Calculated properties

triclinic LiPSO$_6$ (space group P1) by DFT-r2SCAN => calculated bandgap energy 6.10 eV
Fe3Co3Si2 (space group P-4m2), transition: Curie by PBE force theorem, Monte Carlo => Curie temperature from the magnetic force theorem 1121 K
monoclinic LaVOSe$_2$ (space group C2/m) by r²SCAN+rVV10 => E$_{form}$ -2.25 eV atom⁻¹
CaNiO3 (space group Pnma) by DFT-HSE06 => calculated bandgap energy 0.77 eV
triclinic potassium tantalum selenide K$_3$TaSe$_6$ (space group P1) by DFT-PBEsol => V/N 31.2 Å^3/atom
CsB6 (space group Pm-3m) by DFT-PBE => compression modulus 129 GPa
cubic yttrium nickel boride YNi$_3$B (space group Pm$\bar{3}$m) by DFT-r2SCAN => modulus of rigidity 23.4 GPa, Young's modulus E 67 GPa
hexagonal Ti(11$\bar{2}$2) surface (space group P6/mmm) by DFT-r2SCAN => surface energy σ 2.20 J/m²; vs experimental value: Ti (phase not stated): mean surface energy 1.69 J/m² (at melting point)
orthorhombic Sm$_3$O$_3$I$_2$Cl (space group Cmme) by DFT-PBE => V/N 27.3 Å^3/atom
In2BrCl (space group Amm2) by HSEsol => calculated bandgap energy 1.23 eV
Ba8Hg2O7I2 (space group C222) by DFT-HSE06 => calculated bandgap energy 1.82 eV
orthorhombic calcium manganese germanide CaMnGe (space group Amm2) by DFT-r2SCAN => V/N 21.9 Å^3/atom; vs experimental value: CaMnGe (P4/nmm): volume 21.53 Å³/atom (diffraction)